Computed values

r2SCAN+rVV10 predicts that Na2InSn (Pmmm) has a minimum plasma energy over polarizations of 5.44 eV, an α_sol (flat surface) of 20 %, a plasmonic quality factor −ε1/ε2 at 633 nm of 4.71, a 633 nm reflectivity of 63 %, a T_vis (daylight, 10 nm thick film) of 59 % and a reflectance difference between polarizations at 633 nm of 90 points.
DFT-PBEsol gives ordered SrCd0.5Zn1.5 (P-6m2) a magnetic moment of 0.00 Bohr magnetons per atom.
DFT-r2SCAN predicts that BaIn3Sn (I4mm) has a calculated energy band gap of 0.00 eV.
DFT-HSE06 predicts that AlCH (P4/nmm) has a calculated energy band gap of 1.72 eV.
r2SCAN+rVV10 gives Au3InSb2 (P-62m) a crystallographic density Dx of 11.50 g/cm³, an E_compound − E_competing phases of 34 meV/atom, a cohesive energy (E_coh) of 3.37 eV atom⁻¹ and a DOS at the Fermi level of 0.32 per eV per atom.
DFT-r2SCAN predicts that SrGa2Ge2O8 (P21/c) has a cell volume per atom of 14.8 Å³/atom. In the lab, it shows a volume of 14.67 Å³/atom (diffraction).
r2SCAN with spin-orbit coupling predicts that CsBaRhH6 (F-43m) has a ΔSO (r2SCAN+SOC) of 0.168 eV, a spin splitting at the top of the valence band with the r2SCAN meta-GGA of 0.000 meV, an αR (VBM, r2SCAN) of 0.00 eV Å, a conduction-band-edge spin splitting calculated with r²SCAN of 0.000 meV and a r2SCAN Rashba coefficient αR at the CBM of 0.01 eV Å.
DFT-r2SCAN predicts that chalcopyrite AgFeSe2 has a ΔEf of -0.32 eV atom⁻¹.
DFT-r2SCAN predicts that NaAg3O2 (Ibam) has a crystallographic density Dx of 6.61 g/cm³, an E_compound − E_competing phases of -25 meV/atom and a cohesive energy (E_coh) of 3.13 eV atom⁻¹.
r2SCAN+rVV10 predicts that LiLaGeS4 (Ama2) has a ΔEf of -1.48 eV atom⁻¹.
r2SCAN+U+rVV10 predicts that Na2VBr2Cl2 (Cmmm) has a minimum splitting between the top two valence bands near the VBM of 0.00 eV, an effective hole mass mh* along the direction of smallest mass of 11.65 m0, a mh* along the heaviest direction of 41.57 m0 and a splitting between the top two valence bands at the VBM of 0.07 eV.
PBEsol, harmonic predicts that HoZrN2 (R-3m) has an upper edge of the PBEsol phonon spectrum of 552 cm⁻¹, a PBEsol minimum phonon frequency ω_min (negative if imaginary, otherwise set to 0) of 0 cm⁻¹ and a lowest zone-centre optic phonon wavenumber calculated with PBEsol (negative when imaginary) of 142 cm⁻¹.
DFT-r2SCAN predicts that ReTcZn (P-3m1) has a ΔEf of -0.03 eV atom⁻¹.
DFT-r2SCAN predicts that AgHg2AsBr2 (I-42d) has a cell volume per atom of 30.9 Å³/atom.
r2SCAN+rVV10 gives ordered SnTe0.5Se0.5 (R3m) a crystallographic density Dx of 5.92 g/cm³ and a cohesive energy (E_coh) of 3.34 eV atom⁻¹.
DFT-PBEsol predicts that Ti2TcIr (Fm-3m) has a cell volume per atom of 14.4 Å³/atom.